Computed values

DFT (r2SCAN) run on Nb2In7C in R-3m finished: volume per atom = 22.3 Å^3/atom
DFT (r2SCAN) run on NiAs-type titanium monoarsenide in P63/mmc finished: r2SCAN electron-phonon resistivity at 300 K in the lowest-resistivity direction = 20.61 μΩ cm, maximum-to-minimum directional resistivity ratio from the r²SCAN functional = 2.32, r2SCAN electron-phonon resistivity at 77 K in the Ziman approximation = 4.01 μΩ cm, r2SCAN relative temperature coefficient of the electron-phonon resistivity, d(ln ρ)/dT, at 300 K = 0.38 % per K, r2SCAN Drude scattering time τ at 300 K = 12.2 fs, intraband plasma energy at the r2SCAN level = 3.48 eV
DFT (r2SCAN) run on KCrSbO6 in P21/m finished: magnetic moment = 0.00 μB/atom
DFT (r2SCAN) run on HfMo2 in P63/mmc finished: magnetic moment = 0.00 μB/atom
hybrid DFT (HSE06) run on uranic oxide in Pm-3m finished: calculated band gap E_g = 3.25 eV; vs measured: band gap 2.17 eV (experimental value quoted from Idriss)
DFT (r2SCAN) run on K3GaP2 in Ibam finished: formation energy from the elements = -0.54 eV per atom
DFT (r2SCAN) run on cuprous hexafluoroantimonate in R-3 finished: formation energy from the elements = -2.18 eV per atom
isotropic Eliashberg theory in r2SCAN run on Mg3GeN in Pm-3m finished: r2SCAN-based critical temperature within the isotropic Migdal–Eliashberg formalism = 3.1 K